Simulation summary

According to r²SCAN, CeUNi₂Al in Cmmm, orthorhombic (nonmagnetic calculation) has a volume of 18.2 Å³ per atom.
At the HSE06 level, Cd3ZnTe2Se2 in C2 shows a calculated band gap of 1.57 eV.
At the r²SCAN+D4 level, ZrV₂S₄ in C2/m, monoclinic shows a calculated band gap of 0.22 eV.
According to r²SCAN, Mg₂VPt₃ in P4/mmm, tetragonal has a formation energy of -0.79 eV per atom.
At the PBE level, NaSr2IO6 in P21/c shows a density of 4.90 g/cm³ and a cohesive energy of 4.21 eV/atom.
According to PBE, ErNi2B2 in C2/c (no spin) has a volume of 12.0 Å³ per atom.
According to r²SCAN+rVV10, KAgS in P6₃/mmc, hexagonal has a volume of 24.1 Å³ per atom.
According to r²SCAN, Sc₂FeSi₂ in Immm, orthorhombic has a shear modulus of 78 GPa and a Young's modulus of 190 GPa.
According to HSE06, NaTlAg₂F₆ in P2₁/c, monoclinic has a calculated band gap of 2.60 eV.
At the r²SCAN level, Hf₃Ta₂Ir₃C in P6₃/mcm, hexagonal shows a formation energy of -0.85 eV per atom.
According to r²SCAN, BaAuBO3 in P21/m has a magnetic moment of 0.00 μB per atom.
According to r²SCAN, Ta₂NbB₆ in P6/mmm, hexagonal has a shear modulus of 209 GPa and a Young's modulus of 512 GPa.
At the r²SCAN+U level, FeO in C2/c, monoclinic shows a calculated band gap of 1.79 eV.
According to HSE06, pavonite (AgBi₃S₅) has a calculated band gap of 1.11 eV. As measured, it has a band gap of 0.6 eV (polycrystal, 295 K, diffuse reflectance absorption edge).
According to r²SCAN+rVV10, TlLuSb₂O₈ in Imm2, orthorhombic has a shear modulus of 48 GPa and a Young's modulus of 131 GPa.
According to r²SCAN+U+rVV10, CuMnBr₄ in P2/m, monoclinic (remark: the magnetic order is undecided) has a largest atomic moment of 4.44 μB, a magnetisation of 0.00 T, a size of the spin polarisation at Fermi level of 0.0 % and a lead of parallel spins over the best other order of -2 meV per magnetic atom.
According to PBE, BaLuCuS₃ in Cmcm, orthorhombic has a density of 5.77 g/cm³, an energy above competing phases of -67 meV/atom and a cohesive energy of 4.83 eV/atom.
At the r²SCAN level, xenotime YPO4 in I41/amd shows a density of 4.25 g/cm³, an energy above competing phases of -193 meV/atom and a cohesive energy of 6.43 eV/atom. As measured, YPO4 (I41/amd) has a density of 4.25 g/cm³ (xenotime).
At the r²SCAN level, CuFeS₂ in P1, triclinic shows a volume of 18.0 Å³ per atom. Measurements on CuFeS2 (I-42d) find a volume of 18.22 Å³/atom (diffraction).
At the r²SCAN level, B-type Sm₂O₃ shows a volume of 15.0 Å³ per atom. As measured, Sm2O3 (C2/m) has a volume of 14.97 Å³/atom (diffraction).
According to r²SCAN, EuCO₃ in P2₁/m, monoclinic has a density of 5.35 g/cm³, an energy above competing phases of 16 meV/atom and a cohesive energy of 6.04 eV/atom.
At the r²SCAN level, CsK₂Sc(PO₄)₂ in P3̄m1, trigonal shows a magnetic moment of 0.00 μB per atom.
According to r²SCAN+rVV10 fit to orders, Monte Carlo, VOBr in R-3m (transition: Curie) has a Curie temperature by the fit to orders of 26 K.
According to r²SCAN, BaEu₂(BO₃)₂ in C2, monoclinic has a volume of 15.6 Å³ per atom.
According to r²SCAN, Pr2O2(O2) in C2/c (remark: 4f moments left out) has a magnetic moment of 0.00 μB per atom.
According to r²SCAN+rVV10, Ga₃AsSe₃ in Cm, monoclinic has a volume of 24.1 Å³ per atom.
At the HSE06 level, CdPdF₄ in I4/mcm, tetragonal shows a calculated least direct gap of 3.37 eV.
At the r²SCAN+rVV10 level, RbK₂As₇ in P1, triclinic shows a formation energy of -0.43 eV per atom.
At the PBE force theorem, mean field level, MnAgAu in Pnma, orthorhombic (transition: Curie) shows a mean-field Curie temperature by the force theorem of 879 K.
At the r²SCAN+U level, Eu₂Pd₅AuH in Ima2, orthorhombic shows an energy of the trivalent state above the divalent one of -0.16 eV per ion and a shrinkage in volume from the divalent to the trivalent state of 3.7 %.
According to r²SCAN, Li₂Rh in Fm3̄m, cubic has a calculated band gap of 0.00 eV.
At the PBE level, Ba₂Ca(BO₃)₂ in C2/m, monoclinic shows a volume of 14.2 Å³ per atom. In experiments on it, the volume is 13.76 Å³/atom (diffraction).